trigonal BaV2CoO8 (10-10) (space group P-3, #147) (4.5 Å film) was studied in PBEsol+DMFT, where its largest persistent d-electron local moment in the paramagnet equals 1.047 Bohr magnetons and its highest instantaneous on-site magnetic moment of the d electrons equals 1.587 Bohr magnetons.
A neutral missing fluorine atom (site 2 of 3) in triclinic PdGaF6 (space group P-1, #2) (32-atom cell, from the pure elements) was studied in PBEsol, where its defect formation energy equals 2.4 eV.
Silicon substituting for germanium in orthorhombic Ta2Ge (space group Pnma, #62) (1 in 8) was studied in HISS, where its N(E) within ~0.4 eV of EF equals 0.260 states/eV per atom.
Within rVV10, Pt substituting for Ni in NiGe (space group P4/nmm) (1 in 16) is found to have a N(E) within ~0.4 eV of EF of 0.345 states/eV per atom.
Within r²SCAN, HfAl2Ga (space group F222) is found to have a reflectance at 589 nm of 47.35 %, a n at 589 nm of 4.536, a n at 193 nm of 1.121 and a k at 193 nm of 2.761.
Within optB88-vdW, indium substituting for gallium in tetragonal Y2Co4GaGe3 (space group P-4m2, #115) (1 in 4) is found to have a N(E) within ~0.4 eV of EF of 0.777 states/eV per atom.
hexagonal close-packed elemental barium was studied in r2SCAN+D3(BJ), where its N(E) within ~0.4 eV of EF equals 1.739 states/eV per atom.
Within OFR2, a neutral Ta vacancy in TaNi9Si2 (space group P4/mmm) (48-atom cell) is found to have a N(E) within ~0.4 eV of EF of 0.687 states/eV per atom.
Within r²SCAN, orthorhombic Au3InBiSb (space group Amm2, #38) is found to have a V/N of 24 Å³ per atom.
HfZr2Rh2NiAl3 (space group Amm2) was studied in r²SCAN, where its E_form equals -0.8 eV atom⁻¹.
monoclinic InAt3 (space group C2/m, #12) was studied in r2SCAN+D3(BJ), where its computed band gap equals 1.2 eV.
Within r2SCAN+rVV10, a 2D sheet of monoclinic ZrSnSe4 (space group P2/m, #10) (1 layer) is found to have a N(E) within ~0.2 eV of EF of 0.146 states/eV per atom.
Within HSE06, rhombohedral Pb3Sn2Se2Te3 (space group R3m, #160) is found to have a computed Eg (direct) of 0.602 eV.
Within LDA, tetragonal Ti3Cu2Al (space group P4/mmm, #123) is found to have a N(E) within ~0.4 eV of EF of 1.061 states/eV per atom.
Within LDA, orthorhombic BaPdCl4 (space group Pbcn, #60) is found to have a computed E_LUMO − E_HOMO of 1.309 eV.
Within HSE06, orthorhombic CsCu5Se3 (100) (space group Pmma, #51) (14.9 Å film) is found to have an ionization potential of 4.7 eV.
Within PBEsol, triclinic Si4As3NO2 (space group P1, #1) (remark: doubtful: the cell and its end members may not have kept one structure) is found to have a formation energy referenced to the Cmc21 phases of Si2N2O and Si2As2O of 102.1 meV atom⁻¹.
triclinic Mg2Zn3S3O2 (space group P1, #1) was studied in r²SCAN, where its Debye temperature (elastic) equals 395.0 K.
Within HISS, monoclinic AlBN2 (010) (space group Pc, #7) (16.9 Å film) is found to have a conduction band minimum below the vacuum level of 1.4 eV.
orthorhombic Sc3HfN4 (space group Cmmm, #65) was studied in PBEsol, where its V/N equals 11 Å³ per atom.
A neutral missing phosphorus atom (next to 4 Ga) in monoclinic Ga7AlN6P2 (space group Pm, #6) (32-atom cell, from the pure elements) was studied in PET-OMat-S (machine-learned potential), where its defect formation energy equals 0.8 eV.
Ag3TeSeS2F (space group Cm) was studied in SevenNet-0 (machine-learned potential), where its Debye temperature (elastic) equals 107.8 K.
trigonal KIrS2 (space group P-3m1, #164) was studied in optB88-vdW, where its computed Eg (direct) equals 1.395 eV.
Within LDA, monoclinic Cu2ZrTe3 (001) (space group C2/m, #12) (14.3 Å film) is found to have a workfunction of 4.5 eV.
In the lab, Al2O3 (R-3c) shows a volume of 8.53 Å³/atom (diffraction). Within SevenNet-0 (machine-learned potential), Al2O3 (space group Pbcn) is found to have a V/N of 9 Å³ per atom.
orthorhombic SrCaZnAs2 (space group Cmc21, #36) was studied in r2SCAN+D4, where its hole effective mass (harmonic mean over directions) equals 0.282 m0.
The (100) surface of In3Al2P4As (space group C2) (4.5 Å film) was studied in r²SCAN, where its conduction band minimum below the vacuum level equals 4.5 eV.
orthorhombic V3C2 (space group Cmcm, #63) was studied in PET-OMat-S (machine-learned potential), where its V/N equals 10 Å³ per atom.
monoclinic TiMnO4 (001) (space group P2/c, #13) (9.7 Å film) was studied in r²SCAN (remark: not the ground state), where its surface energy equals 1.5 J/m².
Within MACE-MPA-0 (machine-learned potential), trigonal Ti2Ru3Ga (space group P-3m1, #164) is found to have a compression modulus of 231 GPa.
A neutral missing nitrogen atom (site 5 of 7) in monoclinic Sc4Al3N7 (space group Cm, #8) (42-atom cell, from the pure elements) was studied in r²SCAN, where its defect formation energy equals 4.2 eV.
Within HSE06, a neutral manganese-on-germanium antisite in a sheet of Mn2GeI6 (36-atom cell) (remark: not the ground state) is found to have a conduction band minimum below the vacuum level of 3.0 eV.